L12 Ni3Ge [Pm-3m], -0.8% uniaxial strain along [111] by DFT-HSE06 -> calculated band gap 0.0 eV
cubic intermetallic MoTi [Pm-3m] by HSEsol -> average volume per atom 15 Å3/atom
tetragonal intermetallic Ta3Mo2Co [P4/mmm] by LAK -> mean density of states in a window of roughly ±0.2 eV centred on E_F 0.731 states/eV per atom
V3Mo5 [P4/mmm] by DFT-PBEsol (remark: without LO-TO splitting) -> highest-frequency Γ mode without LO–TO splitting 310 1/cm
monoclinic PbCd2ZnSe4 (lead cadmium zinc selenide) [Pm], (001) biaxial strain, ε_∥ = +2.4%, ε_⊥ = 0 by DD-RSH-CAM -> calculated direct gap E_g,dir 2.223 eV
Ti3TaC [Pm-3m] by SevenNet-l3i5 (machine-learned potential) -> enthalpy of formation -0.3 eV/atom
tetragonal intermetallic Ta5Nb3Pt4 [I4mm] by DFT-HSE06 -> mean density of states in a window of roughly ±0.4 eV centred on E_F 0.613 states/eV per atom, VRH shear modulus G 74.38 GPa, Young's modulus (Voigt–Reuss–Hill average) 201.0 GPa, maximum zone-centre phonon frequency ω_max of the modelled cell 243.1 1/cm, mixing enthalpy with respect to P4/nmm Nb2Pt and P4/nmm Ta2Pt -21.24 meV/atom, Hill-averaged Poisson ratio 0.351
cubic intermetallic AuIn2 [Fm-3m], -0.8% axial strain in the [111] direction by AM05 -> average volume per atom 24 Å3/atom [lab value: unstrained AuIn2 (Fm-3m): volume 22.91 Å³/atom (diffraction)]
VPt [P4/mmm] by DFT-PBEsol (remark: doubtful: the average over energy may be far from the value at the Fermi level itself, and can even change the other way) -> mean density of states in a window of roughly ±0.2 eV centred on E_F 0.676 states/eV per atom
HfSn2Se6 [R-3], +1.2% uniaxial strain along [11-20] by rVV10 (remark: without LO-TO splitting) -> highest-frequency Γ mode without LO–TO splitting 207 1/cm
cubic intermetallic ZrIn6 [Fm-3m] by DFT-r2SCAN -> dimensionless electron–phonon coupling λ_el-ph 1.067, conduction-electron mean free path at room temperature 3.803 nm
L12 Cu3Al by DFT-PBEsol -> average volume per atom 12 Å3/atom